DFT results

Crystal & Symmetry & Functional & Remark & Result & experimental value \\
\hline
tetragonal SrRuIrAs$_{2}$ & I-4m2 & PBEsol+DMFT & - & largest paramagnetic-state d-shell local moment at long times 0.041 μB; largest instantaneous d-shell moment m$_{inst}$ 1.448 μB; m*/m$_{band}$ 1.045 & - \\
triclinic Cd$_{2}$SiGePSbAs$_{2}$ & P1 & DFT (PBEsol) & doubtful: the gap is so narrow that the bands may be inverted & conduction-band effective mass 0.03 m_e & - \\
orthorhombic WTaGe$_{2}$Si$_{2}$ & Amm2 & DFT (PBEsol) & without LO-TO splitting & highest phonon wavenumber at q = 0 (without LO–TO splitting) 355 cm-1 & - \\
rhombohedral zirconium disulfide (ZrS$_{2}$) & R-3m & rev-vdW-DF2 & - & lowest zone-center optical phonon frequency (negative if imaginary) 150.3 cm-1 & - \\
trigonal EuMn$_{2}$As$_{2}$ & P-3m1 & DFT (PBEsol) & not the ground state & density of electronic states g(E) within roughly 0.2 eV on either side of the Fermi level 0.943 states/eV per atom; spin polarisation in the vicinity of the Fermi level 35.66 %; maximum local spin moment 6.622 μB & - \\
tetragonal RbKNa$_{2}$Se$_{2}$ & P4mm & PBEsol+D3(BJ)-ATM & - & V/N 27.7 Å3/atom & - \\
trigonal CsScS$_{2}$ & P-3m1 & DFT (PBEsol) & without LO-TO splitting & highest phonon wavenumber at q = 0 (without LO–TO splitting) 319 cm-1 & - \\
monoclinic magnesium molybdate (MgMoO$_{4}$) & C2/c & rVV10 & - & V/N 12.1 Å3/atom & MgMoO4 (C2/m): volume = 13.23 Å³/atom (293 K, diffraction) \\